Calculated properties

| formula | space group | case | measured | theory | remark | result |
|---|---|---|---|---|---|---|
| Rb2Sb2SSe3 | P1 | Cl substituting for Se (site 2 of 3), 1 in 12 | - | r²SCAN0 | - | calculated widest gap near the Fermi level 2.440 eV; calculated gap between filled and empty levels 2.440 eV; net spin moment of the cell 1 μB; largest spin moment on one atom 0.321 μB |
| stannite copper cobalt tin selenide | - | Ge_Sn defect, 1 in 4 | - | HISS | - | calculated widest gap near the Fermi level 1.695 eV; calculated gap between filled and empty levels 1.695 eV; net spin moment of the cell 0.000 μB; largest spin moment on one atom 2.643 μB |
| Bi3O4Br | P4/mmm | Bi_i^{0} defect, 32-atom cell | - | DFT-LDA | - | calculated widest gap near the Fermi level 0.401 eV; calculated gap between filled and empty levels 0.000 eV |
| CaSr5O6 | C2/m | - | - | vdW-DF | - | calculated widest gap near the Fermi level 3.496 eV; calculated gap between filled and empty levels 3.496 eV |
| CuLaSrSe3 | P-1 | Cu_Se^{0} defect (3-fold site), 36-atom cell | - | DFT (r2SCAN) | - | calculated widest gap near the Fermi level 1.080 eV; calculated gap between filled and empty levels 0.000 eV |
| EuBrI | Pnma | - | - | HISS | - | calculated widest gap near the Fermi level 3.574 eV; calculated gap between filled and empty levels 3.574 eV; largest spin moment on one atom 6.966 μB |
| InAl3As4 | I212121 | neutral Al vacancy (site 1 of 3), 32-atom cell | - | TASK | - | calculated widest gap near the Fermi level 2.027 eV; calculated gap between filled and empty levels 0.000 eV |
| BaV2P4O14 | P-1 | S substituting for O (site 5 of 7), 1 in 28 | - | hybrid DFT (HSE06) | doubtful | calculated widest gap near the Fermi level 2.850 eV |
| Tl2Cu2ZrS4 | P-1 | P substituting for S (3-fold site), 1 in 12 | - | hybrid DFT (HSE06) | doubtful: a missing or small moment may come from starting with too little spin, or none | calculated widest gap near the Fermi level 1.026 eV; calculated gap between filled and empty levels 0.000 eV |
| Rb2Cs2OBr2 | I4/mmm | v_Br^{0} defect, 35-atom cell | - | DFT (r2SCAN) | - | calculated widest gap near the Fermi level 0.552 eV; calculated gap between filled and empty levels 0.301 eV |
| Pt3SnS4Se4 | P-3m1 | - | - | rVV10 | - | calculated widest gap near the Fermi level 0.217 eV; calculated gap between filled and empty levels 0.217 eV |
| TiMn2O6 | P-31m | neutral O vacancy, 27-atom cell | - | HSEsol | not the ground state | calculated widest gap near the Fermi level 2.033 eV; calculated gap between filled and empty levels 2.033 eV; net spin moment of the cell 20 μB; largest spin moment on one atom 3.335 μB |
| CuAsO4 | C2/c | Cu_As^{0} defect, 36-atom cell | - | hybrid DFT (HSE06) | - | calculated widest gap near the Fermi level 1.950 eV; calculated gap between filled and empty levels 1.950 eV; net spin moment of the cell 4 μB; largest spin moment on one atom 0.941 μB |
| NiRuTa2Si2 | R3m | v_Si^{0} defect (4-fold site), 24-atom cell | - | hybrid DFT (HSE06) | - | calculated widest gap near the Fermi level 0.223 eV; calculated gap between filled and empty levels 0.223 eV |
| alpha-copper(II) orthovanadate | P-1 | P_V defect, 1 in 4 | undoped Cu3V2O8 (P-1): band gap = 2.18 eV (powder, diffuse reflectance) | HISS | - | calculated widest gap near the Fermi level 3.851 eV; calculated gap between filled and empty levels 3.851 eV; net spin moment of the cell 6 μB; largest spin moment on one atom 0.811 μB |
| magnesium boron nitride | P4/mmm | Ga_B defect, 1 in 8 | - | r²SCAN+rVV10 | - | calculated widest gap near the Fermi level 0.609 eV; calculated gap between filled and empty levels 0.445 eV |